Crystal, Symmetry, System, Theory, Remark, Result, expt.
MoIr2, P21/m, -, "r2SCAN, from the Fermi surface", -, mean plasma frequency 4.14 eV, -
La2Bi4Al3Ir3O18, P-3, (10-11) surface, r2SCAN, perhaps lowered by a distortion, surface energy 1.27 J/m², -
SrO, P4/mnc, -, r2SCAN, -, volume 18.1 Å³ per atom, "SrO (Fm-3m): volume 17.19 Å³/atom (298 K, diffraction)"
CaSrBN2Cl, Pnma, -, HSE06, -, calculated band gap 4.33 eV, -
Nb8Ba5KCsO26, Imm2, -, r2SCAN, -, magnetic moment 0.00 μB per atom, -
SnGaCaN3, Cc, -, HSE06, -, magnetic moment 0.00 μB per atom, -
Sn4TiO6, P-421c, -, r2SCAN, -, volume 19.7 Å³ per atom, -
rubidium metatitanate (Rb2TiO3), Cmce, -, r2SCAN, -, bulk modulus 35 GPa, -